In2Cu2AgNi in P-6m2 (at 3 GPa) was studied in GGA-PBE, where its density of electronic states g(E) within roughly 0.2 eV on either side of the Fermi level equals 0.319 states/eV per atom. Within r²SCAN, stannite Cu2MnSnSe4 in I-42m (+5.4% shear strain between [001] and [100]) is found to have a density of electronic states g(E) within roughly 0.2 eV on either side of the Fermi level of 0.105 states/eV per atom, a near-E_F spin polarization of 8.64 % and a highest spin moment of any atom of 4.157 μ_B. Within GGA-PBE, Cr3Mo3Si2 in R32 (uniaxial strain ∥ [0001]: +3%) is found to have a density of electronic states g(E) within roughly 0.2 eV on either side of the Fermi level of 0.668 states/eV per atom, a strain-induced change in total energy of 11.14 meV/atom and a uniaxial normal stress (compression negative) of 8.868 GPa. Ge3Si2C in P3m1 (-1.5% biaxial strain in (0001), no Poisson relaxation) was studied in GGA-PBE, where its density of electronic states g(E) within roughly 0.2 eV on either side of the Fermi level equals 0.094 states/eV per atom. AlGaNSb in P3m1 was studied in GGA-PBEsol, where its density of electronic states g(E) within roughly 0.2 eV on either side of the Fermi level equals 0.241 states/eV per atom. MnCu3 in Cmmm was studied in TPSS (remark: not the ground state), where its density of electronic states g(E) within roughly 0.2 eV on either side of the Fermi level equals 0.457 states/eV per atom, its mean Fermi speed equals 4.488 10⁵ m/s, its near-E_F spin polarization equals -35.65 % and its highest spin moment of any atom equals 3.372 μ_B. Within revPBE+D3(BJ), SnHg2SrO5 in P3m1 (remark: doubtful) is found to have a density of electronic states g(E) within roughly 0.2 eV on either side of the Fermi level of 0.156 states/eV per atom. Experimentally, unstrained FeNi (alloy, Fm-3m) has an ordered moment of 2.6 μB (for Fe, neutron diffuse scattering). L10 FeNi (uniaxial strain ∥ [001]: -0.75%) was studied in LAK, where its density of electronic states g(E) within roughly 0.2 eV on either side of the Fermi level equals 0.611 states/eV per atom, its mean Fermi speed equals 4.992 10⁵ m/s, its near-E_F spin polarization equals -59.28 % and its highest spin moment of any atom equals 3.024 μ_B. Nb2C in R-3m was studied in r²SCAN, where its density of electronic states g(E) within roughly 0.2 eV on either side of the Fermi level equals 0.678 states/eV per atom and its mean Fermi speed equals 3.746 10⁵ m/s. Within r²SCAN, ordered Mg0.5Zn0.5 in P-6m2 is found to have a density of electronic states g(E) within roughly 0.2 eV on either side of the Fermi level of 0.281 states/eV per atom and a mean Fermi speed of 11.26 10⁵ m/s. Within GGA-PBEsol, Sn2GeSi in Pmm2 (+2% biaxial strain in the (001) plane) (remark: doubtful) is found to have a density of electronic states g(E) within roughly 0.2 eV on either side of the Fermi level of 0.067 states/eV per atom. InLa3C in Pm-3m was studied in r²SCAN, where its density of electronic states g(E) within roughly 0.2 eV on either side of the Fermi level equals 0.577 states/eV per atom.